PbCdSTe in I-4m2 by HSE06 -> atomic volume 27.7 Å³ per atom
Co2Se in Cmcm by rev-vdW-DF2 -> atomic volume 15.2 Å³ per atom
nickeline (NiAs), (0001) plane strained biaxially by +2.25% by CHGNet 0.3.0 (machine-learned potential) -> atomic volume 14.6 Å³ per atom; vs experimental value: unstrained NiAs (P63/mmc): volume 14.07 Å³/atom (diffraction)
PuCu2Si2 in I4/mmm by PBEsol -> atomic volume 15.3 Å³ per atom
CaZrN2 in R-3m by vdW-DF3-opt2 -> atomic volume 13.2 Å³ per atom
IrGa in R-3m by r2SCAN -> atomic volume 14.4 Å³ per atom; vs experimental value: IrGa (Pm-3m): volume 13.55 Å³/atom (diffraction)
Cu2ZnSnO4 in P-1, P-1 configuration by PBEsol -> atomic volume 12.4 Å³ per atom
Mo3Co2NiSi3 in P3m1, under uniaxial strain of +2% in the [1-100] direction by PET-OMat-S (machine-learned potential) -> atomic volume 14.4 Å³ per atom
CdCeCu2 in P63/mmc by MACE-MPA-0 (machine-learned potential) -> atomic volume 20.0 Å³ per atom
TiMoNiGa5 in Pmm2 by r2SCAN -> atomic volume 14.6 Å³ per atom
BiP in C2/m, at 0.5 GPa by PBEsol -> atomic volume 27.2 Å³ per atom
Au2PbGa2 in P63/mmc by HSE06 -> atomic volume 21.7 Å³ per atom
S in P21/c, -2.4% uniaxial strain along [001] by HSE06+D3 -> atomic volume 27.6 Å³ per atom; vs experimental value: unstrained S (Fddd): volume 25.76 Å³/atom (298 K, diffraction)
In4Al2P3As3 in P3m1 by PBEsol -> atomic volume 24.9 Å³ per atom
Sc3Se2S2 in C2/m by PBEsol -> atomic volume 21.5 Å³ per atom
LaIrSbO6 in P312, -3% biaxial strain in the (0001) plane by MACE-MPA-0 (machine-learned potential) -> atomic volume 13.9 Å³ per atom
MgZnSeTe in R3m by PBEsol0 -> atomic volume 27.0 Å³ per atom
Co2PtNi3 in P3m1 by MACE-MPA-0 (machine-learned potential) -> atomic volume 12.1 Å³ per atom
CrRh3 in Pm-3m by r2SCAN -> atomic volume 13.6 Å³ per atom
CoNi2Sn8 in P-1 by MACE-MPA-0 (machine-learned potential) -> atomic volume 22.1 Å³ per atom
TiGeO4 in C2/m, ordered C2/m structure with 75% unlike-atom pairs by r2SCAN -> atomic volume 11.0 Å³ per atom
YHBrI in P-3m1 by HSE06+D3(BJ) -> atomic volume 22.9 Å³ per atom
Nb4Zn in Fmmm by r2SCAN -> atomic volume 17.3 Å³ per atom
monoclinic SrC2 by PET-OMat-S (machine-learned potential) -> atomic volume 19.5 Å³ per atom; vs experimental value: volume 19.25 Å³/atom (diffraction)
Mg2Au3Ag4 in C2/m, under 10 GPa pressure by r2SCAN -> atomic volume 16.1 Å³ per atom
NiAs-type NbS, under uniaxial strain of -1.5% in the [1-100] direction by HSE06 -> atomic volume 15.2 Å³ per atom; vs experimental value: unstrained NbS (P63/mmc): volume 15.42 Å³/atom (diffraction)
PdGe in Cmcm by vdW-DF3-opt2 -> atomic volume 16.9 Å³ per atom; vs experimental value: PdGe (Pnma): volume 15.75 Å³/atom (diffraction)
1T-HfSe2 in P-3m1, -1.5% uniaxial strain along [0001] by HSE06+D3 -> atomic volume 25.2 Å³ per atom
ZrPtGe in Pnma, -0.5% biaxial strain in the (001) plane by PBEsol -> atomic volume 16.7 Å³ per atom; vs experimental value: unstrained ZrPtGe (Pnma): volume 16.91 Å³/atom (295 K, diffraction)
Si7Ge2Sn5 in R3m, at 1 GPa by SOGGA11 -> atomic volume 25.0 Å³ per atom
GaIn3N4 in Imm2 by SevenNet-l3i5 (machine-learned potential) -> atomic volume 14.5 Å³ per atom
Sr2LaTaO6 in R-3 by vdW-DF-C09 -> atomic volume 15.1 Å³ per atom